First-principles data

crystal	space group	case	lab value	functional	result
Cs$_2$I$_4$O$_{11}$	P1	-	Cs2I4O11 (P21/c): volume = 19.29 Å³/atom (293 K, diffraction)	HSE06	V/N 19.9 Å^3/atom
HfTaSb	Pnma	spin-orbit: if heavy	-	the Boltzmann equation for a metal (on r2SCAN's electron-phonon coupling, with PBEsol's spin-orbit correction)	resistivity due to electron-phonon scattering at 300 K 71.91 μΩ-cm; phonon-limited resistivity at 300 K along the most conductive direction (r2SCAN, with any spin-orbit correction) 57.75 μΩ-cm; resistivity anisotropy ρ$_{max}$/ρ$_{min}$ (r2SCAN, with any spin-orbit correction) 1.68; electron MFP at 300 K 4.6 nm; Drude relaxation time at 300 K (r2SCAN, with any spin-orbit correction) 11.0 fs; r2SCAN resistivity of a square wire of width 8 nm at 300 K, including any spin-orbit correction 85.4 μΩ-cm
V$_3$P$_2$S	P6$_3$/mmc	-	-	r²SCAN	magnetic moment per atom 0.00 μB/atom
HBO2	P1	-	-	r2SCANh	calculated E$_{gap}$ 8.47 eV